r²SCAN gives Rb2In4O7 in P-31m a formation energy of -1.77 eV/atom.
r²SCAN gives orthorhombic CaPtCd in Pnma a Fermi velocity of 6.84 10⁵ m/s.
r²SCAN+rVV10 gives Rb2PdSe2 in Immm a density of 5.02 g/cm³, an energy above competing phases of -53 meV/atom and a cohesive energy of 3.35 eV/atom.
r²SCAN+rVV10, for the best-conducting or the mean polarisation predicts that NaSc4Se5 in R-3m (remark: above a zero of ε1 at 1.80 eV that is too damped to count) has an energy of the lowest plasmon for the best-conducting or the mean polarisation of 18.23 eV.
HSE06 gives monoclinic YTiO3Cl in C2/m a computed band gap of 4.92 eV.
r²SCAN+rVV10 predicts that tetragonal GaHf2SbTe2 in P-4m2 has a formation energy of -0.75 eV/atom.
r²SCAN predicts that tetragonal Be2PdS3 in P4_2/mmc (temperature: 300) has a share of the heat-carrying phonons' scattering that is by four-phonon collisions at 300 K by the Boltzmann equation in r2SCAN of 5 % and a free path beyond which half of the heat is carried at 300 K by the Boltzmann equation in r2SCAN of 115.1 nm.
HSE06 gives LiBH4 in P42/mnm a computed band gap of 6.95 eV.
r²SCAN+rVV10 predicts that SrAu2GeS4 in I222 has a magnetic moment of 0.00 μB/atom.
the Bethe-Salpeter equation (on r²SCAN's bands, from G0W0's gap) gives Na2(BF4)(BH4) in P-42m (gap: G0W0) a computed photon energy of the first bright exciton (counted from G0W0's gap) of 8.77 eV.
r²SCAN, from the optical spectrum predicts that tetragonal BaCu2Ge2 in I4/mmm has a plasma energy of the free electrons of 5.19 eV.
HSE06 predicts that LaCd3N3 in P63/m has a formation energy of -0.02 eV/atom.
r²SCAN gives hexagonal sodium phosphide a computed least direct gap of 1.01 eV.
Experimentally, PaCl4 (I41/amd) has a formation enthalpy of -1045 kJ/mol, or -2.166 eV per atom (give or take 0.027, at 298 K, from enthalpies of solution). r²SCAN+rVV10 predicts that tetragonal protactinium tetrachloride in I4_1/amd has a formation energy of -2.29 eV/atom.
r²SCAN predicts that Li2Mg2Hg5Cd in P4/mmm has a volume of 19.9 Å³/atom.
r²SCAN+D4 predicts that Sc(SCN)Cl2 in P-1 (remark: without LO-TO splitting) has a highest zone-center phonon of 2128 cm-1.
r²SCAN gives KMn2AsS in I4mm a magnetic moment of 0.00 μB/atom.
r²SCAN predicts that rhombohedral Ba3Hg4Te in R-3m has a density of 7.80 g/cm³, an energy above competing phases of 42 meV/atom, a cohesive energy of 2.21 eV/atom and a states at Fermi level of 0.69 per eV per atom.
HSE06 gives cubic potassium hexahydridoplatinate in Fm-3m a computed least direct gap of 5.07 eV.
r²SCAN predicts that orthorhombic TlAgS in Pnma has an electron effective mass of 0.39 m_e.
phonons alone in PBEsol, at 300 K gives tetragonal HfCd in P4/nmm a mean free path of electrons at 300 K of 8.7 nm.
vdW-DF3-opt2 predicts that monoclinic Cl2OF4 in C2 has a magnetic moment of 0.00 μB/atom.
r²SCAN gives rhombohedral Pb2PoTe in R-3m an electronic permittivity of 28.33.
r²SCAN gives tetragonal Re2AlSi in P4/mmm a magnetic moment of 0.00 μB/atom.
PBE, for the best-conducting or the mean polarisation predicts that orthorhombic PtAlSi in Pnma (wavelength: 633, thickness: 10) has an energy of the lowest plasmon for the best-conducting or the mean polarisation of 19.83 eV.
r²SCAN+rVV10 gives NaLi3I4 in Pca21 a static dielectric constant of 4.7.
r²SCAN+rVV10 gives trigonal AgMgScCl6 in P312 an electron mass in the lightest direction of 5.41 mₑ, an electron mass in the heaviest direction of 40.83 mₑ, a density-of-states mass of the electrons of 11.72 mₑ, an electrons' distance to the next band at their edge of 0.27 eV, an electrons' least distance to the next band, among the states near their edge of 0.03 eV and a hole mass in the lightest direction of 2.38 mₑ.
As measured, PbTiS3 (tetragonal) has a density of 5.6 g/cm³ (experimental density). r²SCAN gives monoclinic PbTiS3 in P2_1/c a density of 5.26 g/cm³ and a cohesive energy of 4.42 eV/atom.
phonons at Γ and the response to a field (PBEsol) predicts that tetragonal AgErTe2 in P-42_1m has a static permittivity, as AMSET was given it of 19.3 and a polar phonon's effective energy of 17 meV.
r²SCAN gives CsNbO3 in Pbcm a formation energy of -2.62 eV/atom.
r²SCAN predicts that monoclinic NaVO2F2 in P2_1 has a static dielectric constant of 12.0.
r²SCAN+rVV10 gives hexagonal Sn7Mo3Se6 in P-6m2 a volume of 24.0 Å³/atom.